dimagnesium silicate (space group Fd-3m, #227) by PBE+D3 -> mean atomic volume 9.6 Å^3/atom [lab value: volume = 9.36 Å³/atom (diffraction)]
Sn$_3$TiS$_6$Se$_2$ (space group Cm, #8) by PET-MAD-S 1.6+D3(BJ) (machine-learned potential) -> mean atomic volume 23.1 Å^3/atom
Bi4S3Te3 (space group Cm) by PBE+D3(BJ) -> mean atomic volume 29.3 Å^3/atom
La$_2$OSe$_2$ (space group P2$_1$/c, #14), under biaxial strain of -0.8% in the (001) plane by DFT (PBEsol) -> mean atomic volume 23.6 Å^3/atom
Ir$_6$YLuB$_4$ (space group P6/mmm, #191) by DFT (PBEsol) -> mean atomic volume 13.1 Å^3/atom
Al$_3$Ga$_3$NP$_5$ (space group Pmm2, #25) by GFN1-xTB (tight binding) -> mean atomic volume 20.3 Å^3/atom
SrLaFeTiO6 (space group F-43m), -1.5% uniaxial strain along [111] by DFT (PBEsol) -> mean atomic volume 11.1 Å^3/atom
ordered InSe$_{0.25}$S$_{0.75}$ (space group Pm, #6) by DFT (PBE) (remark: doubtful: it relaxed to a cell whose proportions differ from the given one's by over 8%) -> mean atomic volume 26.8 Å^3/atom
BAl$_3$As$_4$ (space group Amm2, #38), under biaxial strain of +3% in the (100) plane by PET-OMat-S+D3(BJ) (machine-learned potential) -> mean atomic volume 21.3 Å^3/atom
TaScBa$_2$O$_6$ (space group Pmm2, #25), under biaxial strain of -1% in the (010) plane by DFT (PBEsol) -> mean atomic volume 13.6 Å^3/atom
ordered Sn$_{0.25}$Ge$_{0.625}$Si$_{0.125}$ (space group P3m1, #156) by PET-MAD-S 1.6 (machine-learned potential) -> mean atomic volume 25.6 Å^3/atom
Nd2VCrO6 (space group P4/mmm), at 4 GPa by SevenNet-l3i5 (machine-learned potential) -> mean atomic volume 11.7 Å^3/atom
Ca2N (space group R-3m), at 1.5 GPa by MS2 -> mean atomic volume 23.3 Å^3/atom [lab value: Ca2N (R-3m) at ambient pressure: volume = 24.02 Å³/atom (298 K, diffraction)]
TaTiC$_2$ (space group P-6m2, #187) by SevenNet-l3i5 (machine-learned potential) -> mean atomic volume 12.7 Å^3/atom
CoPtNi2 (space group C2/m) by LAK -> mean atomic volume 12.7 Å^3/atom
AuBr (space group P42/ncm) by r²SCAN+D4 -> mean atomic volume 27.9 Å^3/atom [lab value: volume = 28.02 Å³/atom (diffraction)]
PbSnSi$_2$O$_8$ (space group Imm2, #44) by MACE-MPA-0 (machine-learned potential) -> mean atomic volume 10.9 Å^3/atom
Ti4Ni7Ge6 (space group Im-3m) by DFT (PBEsol) -> mean atomic volume 13.0 Å^3/atom
alpha-wolfram by LAK -> mean atomic volume 16.2 Å^3/atom [lab value: volume = 15.85 Å³/atom (298 K, diffraction)]
alpha-copper indium selenide by SevenNet-l3i5 (machine-learned potential) -> mean atomic volume 25.4 Å^3/atom [lab value: volume = 24.24 Å³/atom (diffraction)]
InSc$_6$N$_7$ (space group R-3m, #166), 4 GPa by PET-MAD-S 1.6 (machine-learned potential) -> mean atomic volume 11.2 Å^3/atom
C5Si7 (space group Cm) by PET-OMat-S (machine-learned potential) -> mean atomic volume 12.7 Å^3/atom
VNb$_2$TaO$_{10}$ (space group Pm, #6), -2.4% strain applied along the [010] axis by PET-OMat-S+D3(BJ) (machine-learned potential) -> mean atomic volume 13.7 Å^3/atom
PbZr$_2$O$_3$ (space group P-6m2, #187) by DFT (PBE) (remark: doubtful: it relaxed to a cell whose proportions differ from the given one's by over 8%) -> mean atomic volume 16.8 Å^3/atom